Computed values

compound, space group, case, functional, volume [Å³ per atom], measured
TiHfO4, I-4m2, +1.5% biaxial strain in the (001) plane, PET-MAD-S 1.6 (machine-learned potential), 12.8, -
NbTiSi2, Pmmm, +1.5% uniaxial strain along [010], PBE, 15.4, -
In2Ga3Sb5, R3m, +2% biaxial strain in the (0001) plane, PBE, 33.6, -
delafossite InCuO2, -, -0.8% biaxial strain in the (11-20) plane, SevenNet-l3i5 (machine-learned potential), 14.1, unstrained InCuO2 (R-3m): volume 13.60 Å³/atom (diffraction)
HfZrS4, P4/mmm, -, PBEsol, 19.6, -
PbCa3, Pm-3m, -1% biaxial strain in the (110) plane, PBEsol, 30.6, -
Ag2ZnSnS4, I-4, -, r²SCAN, 23.0, -
TaNbS4, P2/m, at 1 GPa, r²SCAN+rVV10, 19.1, -
CrMnV2O7, C2, -, PBEsol, 11.7, -
Ge5Si, Imm2, -0.5% biaxial strain in the (001) plane, optB88-vdW, 23.4, -
CuCo2Cr, R-3m, -, PBE, 11.1, -
ZnCd3S2Se2, Pm, -, PBE, 26.3, -
Cu, -, -, r²SCAN+rVV10, 11.3, volume 11.81 Å³/atom (diffraction)
YLiF2I2, R3m, -, optB88-vdW, 25.9, -
Sr2PbTiO6, P4/mmm, -, PBEsol, 13.4, -
Cu5W, P6_322, at 6 GPa, r²SCAN, 12.0, -